How well do first-principles methods describe alpha-Fe2O3 (R-3c)?

C11
- calculated, vdW-DF-cx: 292 GPa
- calculated, PBE0: 372 GPa
- calculated, PBE: 282 GPa
- calculated, r2SCAN+D4: 366 GPa
- calculated, LDA: 447 GPa
- calculated, PBEsol: 284 GPa
- calculated, HSEsol: 389 GPa
- calculated, B3LYP: 348 GPa
- calculated, r2SCAN: 351 GPa
- calculated, HSE06: 371 GPa
- calculated, rVV10: 278 GPa
- calculated, BLYP: 267 GPa
- calculated, r2SCAN+U: 360 GPa
- calculated, PBE+D3: 287 GPa
- expt.: 355.9 GPa (single crystal, 298 K, ultrasonic)

Shear modulus
- calculated, LDA: 125 GPa
- calculated, r2SCAN+D4: 88.6 GPa
- calculated, PBE: 68.4 GPa
- calculated, PBE0: 93.9 GPa
- calculated, r2SCAN: 87 GPa
- calculated, r2SCAN0: 104 GPa
- calculated, HSE06: 94 GPa
- calculated, optB86b-vdW: 75 GPa
- calculated, vdW-DF2: 60.2 GPa
- calculated, PBE+D3: 71.6 GPa
- calculated, PBEsol: 75 GPa
- calculated, rVV10: 68.2 GPa
- calculated, BEEF-vdW: 67.5 GPa
- calculated, r2SCAN+U: 93 GPa
- expt.: 91 GPa
- expt.: 93 GPa (trigonal, polycrystal, 293 K, isotropic average from single-crystal data)

Lattice thermal conductivity at 300 K
- calculated, r2SCAN+U: 14 W/(m K)
- expt.: 11.3 W/(m K) (thermal conductivity, 300 K)